Within DFT-r2SCAN, BiSnTe (space group P-3m1) is found to have a magnetic moment per atom of 0.00 μB per atom. Within r²SCAN+D4, C3HSe (space group #63) is found to have a mean atomic volume of 14.8 Å³ per atom. Rb2LiGaF6 (space group #225) was studied in DFT-r2SCAN, where its mean atomic volume equals 13.6 Å³ per atom. As measured, Rb2LiGaF6 (R-3m) has a volume of 14.17 Å³/atom (diffraction). Tl4SiS4 (space group #9) was studied in r²SCAN+rVV10, where its magnetic moment per atom equals 0.00 μB per atom. LiTaO2 (space group #160) was studied in DFT-r2SCAN, where its density ρ equals 9.53 g cm⁻³ and its crystal binding energy relative to isolated atoms equals 6.36 eV atom⁻¹. YC4 (space group #63) was studied in DFT-r2SCAN, where its Allen–Dynes logarithmic average frequency equals 50.6 meV and its λ⟨ω²⟩ (r2SCAN) equals 2184 meV². AlNb2O2(PO4)3 (space group #1) was studied in r²SCAN, of the electrons alone, at long wavelengths, where its n equals 1.605 and its birefringence equals 0.013. PbBiO2Br (space group #107) was studied in G0W0 from r²SCAN, where its calculated E_g,dir − E_g (G0W0, no excitonic effects) equals 0.16 eV. RbBe2F5 (space group #157) was studied in r²SCAN, for one domain at 0 K, where its magnitude of the longitudinal piezoelectric coefficient d_33 along c equals 6.9 pC/N. YRu2SiC (space group #63) was studied in DFT-PBEsol, where its density ρ equals 7.49 g cm⁻³ and its D(E_F) equals 0.46 per eV per atom. TlCl (space group #225) was studied in DFT-r2SCAN, where its density ρ equals 5.98 g cm⁻³, its signed distance to the hull of all other phases (positive above) equals 7 meV per atom and its crystal binding energy relative to isolated atoms equals 2.86 eV atom⁻¹. When TlCl (Fm-3m) is measured, the density is 6.37 g/cm³ (NaCl structure). When TlCl (Pm-3m) is measured, the cohesive energy is 117.5 kcal/mol (298 K). RbB2F7 (space group C2) was studied in r²SCAN+rVV10, where its mean atomic volume equals 13.7 Å³ per atom.